DFT results

According to HSE, Cd1 In1 Rh2 [P4/mmm, tetragonal] has a lowest optical phonon at the zone centre (negative if imaginary) of 130.7 cm⁻¹.
At the DFT-LDA level, Ge1 La2 Ni3 [P-6m2, hexagonal] (+0.5% (0001) biaxial strain) shows a volume of 18.9 Å³ per atom.
At the HSE level, H2 I4 K1 Rb1 [I222, orthorhombic] shows a formation energy of -0.88 eV per atom.
According to SOGGA, Ag1 Al4 La1 Mg1 [P4/mmm, tetragonal] (remark: without LO-TO splitting) has a highest zone-center phonon frequency of 297 cm⁻¹.
At the PET-OMAD-S (machine-learned potential) level, C4 Ti3 W1 [Amm2, orthorhombic] shows a lowest optical phonon at the zone centre (negative if imaginary) of 116.1 cm⁻¹.
According to DFT-LDA, elpasolite Cs2KAlF6 [Fm-3m, cubic] has a volume of 16.1 Å³ per atom.
According to r²SCAN, ordered Si0.5Ge0.5O2 [P2/c, monoclinic] (remark: without LO-TO splitting) has a highest zone-center phonon frequency of 879 cm⁻¹.
According to HSE, Au2Hg2Sc2TeS5 [P1] (remark: without LO-TO splitting) has a highest zone-center phonon frequency of 364 cm⁻¹.
At the MS1 level, Fr1 In1 Te2 [P63/mmc, hexagonal] shows a mean electron effective mass of 0.31 electron masses.
According to GGA-PBEsol, Cu9Sn2Rh [Immm] has a formation energy of 0.02 eV per atom.
At the PET-MAD-S 1.6+D3(BJ) (machine-learned potential) level, orthorhombic SiS2 ([100] axis strained uniaxially by +1.5%) (remark: without LO-TO splitting) shows a highest zone-center phonon frequency of 627 cm⁻¹. When unstrained SiS2 (bulk chain structure of edge-sharing tetrahedra, Ibam) is measured, the highest zone-centre phonon is 630 cm⁻¹ (Raman).
According to HISS, Al3 Cu1 [C2/c, monoclinic] has a density of states within about 0.2 eV of the Fermi level of 0.285 states/eV per atom.